Sc₃In₂GaN₆ [R3] by PBE0 (remark: doubtful: it includes the strain energy of another functional's geometry) -> alloy formation enthalpy from the P3m1 parent compounds ScInN₂ and ScGaN₂ -7.856 meV atom⁻¹
orthorhombic barium fluoride by DFT (PBEsol) -> static εr 12.2 [observed: BaF2 (Fm-3m): static permittivity 7.359 (300 K, capacitance at 1 kHz)]
Nb [Im-3m], (111) surface, 17.9 Å film by DFT (r2SCAN) (remark: doubtful: it includes the strain energy of another functional's geometry) -> surface energy per unit area 2.56 J m-2 [observed: Nb (Im-3m): mean surface energy 2.1 J/m² (high temperature, near melting point)]
LuF3 [P-3c1], (0001) surface, 10.3 Å film by optB88-vdW -> IP 9.19 eV
Li4CaMgSi2 [R3m], (11-20) surface, 6.7 Å film by DFT (PBEsol) -> IP 3.50 eV
Pb₂HfTiO₆ [P4mm], substitutional In on the Pb site (InPb), 1 in every 6 substituted by DFT (PBE) -> theoretical max. energy gap near EF 0.818 eV, theoretical E_gap (HOMO-LUMO) 0.316 eV
Ga5P2As2Sb [Cm], (010) surface, 4.0 Å film by DFT (PBEsol) -> surface energy per unit area 0.56 J m-2
Ge₆SiC(112̄0) [P3m1], 9.6 Å slab by DFT (PBE) -> IP 4.41 eV
Si₃C₂ [R3m], substitutional B on the C site (BC) (site 4 of 4), 25% B-doped by DFT (PBEsol) -> unit-cell edge length a 3.133 Å, unit cell dimension c 42.84 Å, ⟨dNN⟩ at the dopant site 1.606 Å, lattice volume change on a per-atom basis 3.489 %
Cu₂O (cuprous oxide) [Pn3̄m], (111) surface plane, 5.0 Å slab by DFT (PBE) -> electron affinity (EA) 4.49 eV [observed: Cu2O (cuprite, Pn-3m): electron affinity 3.3 eV (approximate)]
CoAg(112̄0) [P6̄m2], 6.7 Å slab by DFT (PBEsol) -> total magnetic moment per atom 0.84 Bohr magnetons per atom
CaBiS₂F, atomically thin sheet by DFT (PBE) -> electron affinity (EA) 4.24 eV
Li₂TaNbO₆(010) [Amm2], 13.3 Å slab by HSE06@PBE -> theoretical E_gap 5.31 eV
InGa₅As₆(010) [Cm], 18.6 Å slab by HSE06+D3(BJ) -> IP 5.27 eV
Zn₂SiGeP₄ [I4̄] by PET-OMat-S (machine-learned potential) -> bulk modulus 78 GPa
CrB-type strontium monosilicide(100) [Cmcm], 7.2 Å slab by PET-OMat-S (machine-learned potential) -> surface energy per unit area 0.78 J m-2